Simulation summary

Al$_{6}$N$_{5}$P (space group P3m1, no. 156), (0001) in-plane biaxial strain of -1% by PET-MAD-S 1.6 (machine-learned potential) → elastic strain energy 2.387 meV/atom, mean in-plane stress σ$_{∥}$ (positive = tensile) -3.311 GPa
fluorite-type SiO2 (space group Fm-3m) by mBJ → calculated minimum direct energy gap 3.963 eV; vs measured: SiO2 (P42/mnm): optical gap 8.75 eV (single crystal, 290 K, optical absorption threshold)
Fe$_{2}$GeN$_{4}$ (space group Fd$\bar{3}$m, no. 227) by PBEsol → ΔH$_{f}$ -0.07 eV per atom
Zr-Ta-Ga compound Zr$_{3}$Ta$_{3}$Ga$_{4}$ (space group Amm2, no. 38), under biaxial strain of +1.6% in the (001) plane, other dimensions fixed by PBE → average nearest-neighbor distance 2.670 Å, shortest Ga–neighbor distance in the first coordination shell 2.495 Å, longest Ga–neighbour distance in the first coordination sphere 2.913 Å
TaWGe$_{2}$Si$_{2}$ (space group P4mm, no. 99) by r2SCAN → V/N 14.7 Å^3/atom
norsethite MgBaC$_{2}$O$_{6}$ (space group R$\bar{3}$m, no. 166), geometry optimized from trigonal R32 by PBE → calculated bandgap energy 4.06 eV
kappa-aluminum oxide, (001) in-plane biaxial strain of +2% by r2SCAN+D3(BJ)-ATM → electron effective mass m* 0.38 mₑ
yttrium scandium aluminum nitride (YScAlN$_{3}$) (space group I4mm, no. 107) by MACE-MPA-0 (machine-learned potential) → V/N 12.0 Å^3/atom